Computed values

Within r2SCAN+rVV10, PbSnAs2 (R3m) is found to have a DOS within ~0.2 eV of E_F of 0.418 states/eV per atom, an average Fermi velocity of 7.882 10⁵ m/s, a shear modulus (VRH average) of 18.64 GPa, a VRH-averaged elastic modulus E of 50.78 GPa, an elastic modulus C11 of 97.39 GPa and an elastic modulus C12 of 36.65 GPa.

In the lab, CdO (rock salt) shows a refractive index of 2.49. Within PBEsol, CdO (P63/mmc) is found to have a power reflection coefficient at 589 nm of 20.85 %, a RI at 589 nm of 2.495, an extinction coefficient at 589 nm of 0.626, a RI at 193 nm of 2.428 and an extinction coefficient at 193 nm of 0.553.

Within HSE06+D3, SbSeBr (P63mc) is found to have a compression modulus of 19 GPa.

ReSnS4 (C2/m) (under an applied pressure of 2 GPa) was studied in HISS, where its net magnetization equals 0.47 μ_B/atom.

Within MACE-MPA-0 (machine-learned potential), CdCsSb (P63mc) is found to have an elastic modulus C44 of 2.05 GPa and a Poisson's ratio (Hill) of 0.330.

Within EV93, AlCr2Zr2C3 (P63/mmc) is found to have a DOS within ~0.4 eV of E_F of 0.427 states/eV per atom, a DOS spin polarization near E_F of 38.33 % and a max. atomic spin moment m_s of 1.906 μ_B.

In3BN2Sb2 (Pm) was studied in r2SCAN+D3(BJ), where its mean radius of the first coordination shell around the indium site equals 2.303 angstrom.

NiPtHf2Ge2 (R3m) (same cell size and shape as Ti2PtNiGe2) was studied in r²SCAN, where its average electron effective mass equals 0.96 m_0.

Within sX-LDA, Be2Si2P3Bi (C2) is found to have a cell volume per atom of 18.3 A^3/atom.

Experimentally, C10H8 (P21/c) at ambient pressure has a band gap of 5.0 eV (lower end of the quoted range of measured gaps). Within rVV10, naphthalene (C10H8) (under an applied pressure of 1 GPa) is found to have a calculated electronic band gap of 2.83 eV.

Within r²SCAN, Fe6Mn5Si (Immm) is found to have a calculated electronic band gap of 0.00 eV.

Within r²SCAN, CrRhPd6 (P4/mmm) (-1% biaxial strain in the (110) plane) (remark: doubtful) is found to have an ε_⊥ (normal to the (110) plane) of 1.362 %.

Within GAM, MoNi3 (Pm-3n) is found to have a calculated electronic band gap of 0.00 eV.

Within PET-OMat-S (machine-learned potential), Al2CoIr (P4/mmm) (biaxially strained by +1% in the (001) plane) is found to have a ΔE vs. the undeformed cell of 2.805 meV/atom and an average in-plane stress (tensile positive) of 3.516 GPa.

Within PBEsol, Ti2CN (P-3m1) (P-3m1 configuration, 100% heteroatomic pairs) is found to have a DOS within ~0.4 eV of E_F of 0.417 states/eV per atom and an energy measured from that of the P-3m1 ordering with an unlike-pair fraction of 33% of 14.74 meV/atom.

Within GW (G0W0 from PBEsol), C3H12BN (R3m) (under an applied pressure of 3 GPa) is found to have a calculated direct band gap of 9.718 eV.